Computed values

At the PBEsol+D3(BJ) level, a sheet of BiSb3Se3Te3 (remark: doubtful) shows an IP of 5.64 eV.

According to PBE+D3, a (010)-oriented surface of AgCuGeSe3 (space group Cm) (d_slab = 6.2 Å) has an EA of 4.36 eV.

According to DFT (PBEsol), vanadium diboride (space group Cmmm) has a density of electronic states g(E) within roughly 0.4 eV on either side of the Fermi level of 0.383 states/eV per atom, an unscreened plasma energy averaged over polarisation directions of 6.177 eV and a direction-averaged resistivity scaling figure of merit (ρ0λ) of 7.120 10⁻¹⁶ Ω m².

According to DFT (PBEsol), OsRuP4 (space group P21/c) (remark: doubtful) has a mean clamped-ion dielectric constant of 18.63 and a static refractive index n(0) averaged over directions of 4.317.

According to DFT (PBE), V_Al^{×} (3-fold site) in Al2CS (space group R3m) (-2% biaxial strain in the (0001) plane of the ordered structure, 28-atom supercell) has a cell spin magnetic moment of 1 μB and a maximum local spin moment of 0.176 μB.

At the DFT (PBE) level, Mg5Zn2O7 (space group C2/m) shows a mean clamped-ion dielectric constant of 3.668 and a static refractive index n(0) averaged over directions of 1.915.

According to WC, a sheet of ZrTe2 (space group P-3m1) (2 layers) has a WF of 4.98 eV.

At the DFT (PBEsol) level, a (100)-oriented surface of hafnium titanate (space group C2) (d_slab = 9.7 Å) shows a surface energy γ of 1.05 J m-2.

According to DFT-LDA, Cl_S (next to 1 Mo and 2 Ta) in Ta2WMoS8 (space group Pmm2) (12.5% Cl-doped) has a density of electronic states g(E) within roughly 0.4 eV on either side of the Fermi level of 0.231 states/eV per atom.

According to DFT (PBEsol), a (111)-oriented surface of face-centered cubic palladium (d_slab = 13.7 Å) has a WF of 5.39 eV. Experiment gives it a work function of 5.67 eV ((111) face, from a review of measurements).

According to HSEsol, a (0001)-oriented surface of beta-silicon nitride (d_slab = 7.3 Å) has an IP of 6.68 eV.

According to WC, the (10-10) surface of wurtzite ZnSe (space group P63mc) (6.9 Å film) (remark: doubtful: it includes the strain energy of another functional's geometry) has a surface energy γ of 0.43 J m-2. In experiments on ZnSe (F-43m), the surface energy is 0.6 J/m² ((110) face, fracture energy, fracture experiments).

At the WC level, the (001) surface of Nb5Se2S2 (space group C2/m) (13.8 Å film) shows a density of electronic states g(E) within roughly 0.2 eV on either side of the Fermi level of 0.591 states/eV per atom.

At the DFT-LDA level, a (100)-oriented surface of t-hafnium dioxide (d_slab = 3.5 Å) shows an EA of 2.58 eV. In the lab, HfO2 (phase not stated) shows an electron affinity of 2.5 eV.

At the DFT (PBE) level, a neutral Si vacancy in SiAl2 (space group P-3m1) (27-atom cell) shows an average nearest-neighbor outward relaxation at the defect site of -0.126 Å and a largest host-atom relaxation distance of 0.307 Å.

According to MACE-MPA-0 (machine-learned potential), Pb2Cd2Se3S (space group I4/mmm) (remark: doubtful: the cell and its end members may not have kept one structure) has an enthalpy of mixing ΔH_mix from the P4/mmm end members PbCdS2 and PbCdSe2 of -8.679 meV atom⁻¹.